Calculated properties

G₀W₀@r²SCAN (with r²SCAN's spin-orbit coupling added) gives Bi16SiO19(SO3)7 (space group P1) a calculated smallest direct gap from G0W0 with spin-orbit coupling of 3.66 eV and a calculated G0W0+SOC direct–fundamental gap difference of 0.10 eV.
DFT (r2SCAN) predicts that Pt15RuSe16 (space group Fmmm) has a density of 10.25 g/cc, an E_compound − E_competing phases of 75 meV per atom and an E_coh of 4.45 eV atom⁻¹.
r²SCAN, against HSE06's band edges predicts that Mn_Sc in Sc4Hf3O12 (space group P-1) has an EC − ED of 3.91 eV, an acceptor CTL w.r.t. VBM of 3.13 eV and a deepest defect level measured from the nearest band edge of 2.88 eV.
DFT (r2SCAN) predicts that SrY2O4 (space group Pnma) has a G-modulus of 69 GPa and an E-modulus of 173 GPa. In experiments on SrY2O4 (Pnma), the shear modulus is 64 GPa (polycrystal, 99% dense, ultrasonic pulse-echo) and the Young's modulus is 162 GPa (CaFe2O4 type, orthorhombic, ceramic, 298 K, about 99% dense, ultrasonic pulse-echo).
DFT (r2SCAN) predicts that Th5Pb3 (space group P6_3/mcm) has a ΔHf of -0.4 eV atom⁻¹.
DFT (r2SCAN) gives the (123) surface of scheelite-type PbWO4 (space group I41/a) an E_surf of 0.3 J m⁻².
DFT (r2SCAN) predicts that KBa (space group R-3m) has a bulk modulus B of 5 GPa.
hybrid DFT (HSE06) gives ferropseudobrookite (iron dititanate) a V/N of 11 Å³ per atom. In experiments on it, the volume is 11.62 Å³/atom (diffraction).